First-principles data

Compound  Space group  Case  experiment  Method  Remark  Result
Sc2S3  R-3  under 1 GPa pressure  Sc2S3 (Fddd) at ambient pressure: band gap = 2.8 eV  DD-RSH-CAM  -  calculated band-gap energy 2.80 eV
lime (CaO)  -  (110) biaxial strain, ε = +2%  unstrained CaO (Fm-3m): highest zone-centre phonon = 311 cm⁻¹  GGA-PBEsol  without LO-TO splitting  top zone-centre optical mode 268 1/cm
C3IN  P21/m  at 6 GPa  -  rVV10  -  calculated band-gap energy 1.90 eV
V4C3  Cmmm  -  -  r²SCAN  doubtful: two programs disagree under PBEsol  E_f -0.63 eV/atom
TaGeSe2  P-6m2  -  -  SCAN+rVV10  -  D(E) averaged from about 0.2 eV below to about 0.2 eV above EF 0.410 states/eV per atom; average band velocity magnitude at EF 4.618 10⁵ m/s
Mg3SnS4  P4/mmm  +1.8% shear strain between [100] and [001]  -  r²SCAN  -  calculated band-gap energy 0.00 eV
AgBa2NaBr6  R3  under 0.5 GPa pressure  -  r²SCAN  -  ΔV/V -3.054 %
Be2SiGeP3Sb  P1  -  -  HSE  -  density 3.706 g/cm^3; average nearest-neighbor distance 2.231 Å; length of lattice vector a 5.308 Å; unit-cell edge length b 5.315 Å; unit-cell edge length c 6.476 Å; mean bond length at the Ge site for 4-fold coordination 2.400 Å
MoN  P63/mmc  (11-20) biaxial strain, ε = -1.2%  -  r²SCAN  -  D(E) averaged from about 0.2 eV below to about 0.2 eV above EF 0.355 states/eV per atom; E_strain 7.111 meV atom⁻¹; average in-plane normal stress (+ tensile, − compressive) -9.659 GPa
Sr2As2O2Te3  C2/m  -  -  GGA-PBEsol  without LO-TO splitting  top zone-centre optical mode 618 1/cm
GaInCs2H4  Amm2  -  -  HSE  -  calculated band-gap energy 1.48 eV
L10 AlTi  -  -  -  LDA  -  D(E) averaged from about 0.2 eV below to about 0.2 eV above EF 0.900 states/eV per atom; average band velocity magnitude at EF 3.700 10⁵ m/s
K4H2ClBr  P2/m  -  -  HSE  -  effective mass of electrons 0.48 m₀
HgGeS  P3m1  -  -  HSE  -  calculated lowest direct band-gap energy E_dir 1.693 eV
Hg2SiSeS3  P1  -  -  DD-r2SCANH  -  calculated lowest direct band-gap energy E_dir 2.348 eV
CaKI3  R-3  -  -  r2SCAN+rVV10  -  volume 43.8 Å³ per atom
ZrSi3C4  P-4m2  -  -  GGA-PBEsol  without LO-TO splitting  top zone-centre optical mode 831 1/cm
Mg2SrAs2  C2/m  -  -  PET-OMAD-S (machine-learned potential)  -  isotropic shear modulus μ (Hill approximation) 35.38 GPa; isotropic Young's modulus in the Voigt–Reuss–Hill (VRH) scheme 85.05 GPa; largest normal-mode wavenumber at the simulation cell's Brillouin-zone center 306.1 1/cm; Poisson's ratio (Voigt–Reuss–Hill average) 0.202; longitudinal acoustic velocity (polycrystalline average) 4.948 km/s; isotropic aggregate VS 3.024 km/s
Ca2InO3Cl  P4/nmm  -  -  HSE  -  calculated band-gap energy 3.76 eV
Cu3Li2KP2  R-3m  -  -  GGA-PBEsol  -  volume 17.0 Å³ per atom
Al3Ga2InAs6  Pmm2  -  -  AM05  -  calculated band-gap energy 0.73 eV
ZnCsAs  P63/mmc  -  -  r²SCAN  doubtful  effective mass of electrons 0.09 m₀
BiSb3Te4S2  Pm  -  -  MACE-MPA-0+D3(BJ) (machine-learned potential)  -  volume 29.6 Å³ per atom
Co2V3Zr  Fmm2  -  -  r²SCAN  doubtful: the cell and its end members may not have kept one structure  formation energy referenced to the I4/mcm phases of V2Co and Zr2Co 74.47 meV atom⁻¹